Simulation summary

Zn3SSe2 [P3m1] by PBE -> lowest q = 0 optical phonon frequency ν_opt (minus sign if imaginary) 51.57 cm^-1
silver(I) fluoride (AgF) [Fm-3m], fixed NaF cell by BLYP (remark: doubtful) -> DOS within ~0.2 eV of E_F 0.182 states/eV per atom
Hf3Mo2Ga3 [P63/mcm] by PET-OMat-S (machine-learned potential) (remark: without LO-TO splitting) -> top zone-centre optical mode 257 cm^-1
indium(III) oxide (In2O3) [R-3] by LDA -> atomic volume 13.1 Å³/atom; vs experimental value: In2O3 (R-3c): volume = 12.61 Å³/atom (diffraction)